How well do first-principles methods describe Cs3Mo2O7Br (P63/mmc)?

Volume: calculated: r²SCAN 22.88 Å³/atom | lab: 22.49 Å³/atom (293 K, diffraction)